Simulation summary

10H-SiC (P3m1, no. 156), +2.4% biaxial strain parallel to (0001); PBEsol (remark: without LO-TO splitting); highest-frequency Γ mode without LO–TO splitting 920 cm⁻¹; vs experimental value: unstrained SiC (3-layer polytype, F-43m): highest zone-centre phonon 795 cm⁻¹ (Raman)
MgZn (Pm-3m, no. 221), under an applied pressure of 5 GPa; PBEsol (remark: without LO-TO splitting); highest-frequency Γ mode without LO–TO splitting 244 cm⁻¹
GaAlSe3 (Cm); PBEsol; crystallographic density D_x 5.037 g/cm³; ⟨d_NN⟩ 2.441 Å; unit cell dimension a 16.07 Å; lattice constant b 3.808 Å; cell length c 7.386 Å; conventional unit cell angle β 103.2 deg
Ga2AsSb (Pmc21); PBE; unit cell dimension a 4.223 Å; lattice constant b 7.301 Å; cell length c 6.950 Å; crystallographic density D_x 5.210 g/cm³; ⟨d_NN⟩ 2.543 Å; shortest As–neighbor distance in the first coordination shell 2.494 Å